First-principles data

r²SCAN gives the (010) ordered Al0.75In0.25N surface (Cm, monoclinic) (t_film = 4.8 Å) an average distance from each atom to its closest neighbor of 1.857 Å, a slab thickness d between the centres of the outermost atoms of 3.479 Å and a shortest nearest-neighbor distance of 1.789 Å. MACE-MPA-0 (machine-learned potential) predicts that a (010)-oriented surface of nickel phosphide (NiP) (Pbca, orthorhombic) (t_film = 3.4 Å) has an E_surf of 0.70 J/m². HSEsol predicts that a (11-20) thin film of CdGeN2 (roughly 8 angstroms thick, using the ordered phase's crystallographic axes, outermost cadmium atoms replaced by mercury) has a calculated lowest direct bandgap of 0.922 eV. In the lab, GeS (Pnma) shows an electron affinity of 4.11 eV (photoemission ionisation energy minus band gap). r²SCAN predicts that a 2D form of α-GeS (1-layer) has an electron affinity of 3.24 eV.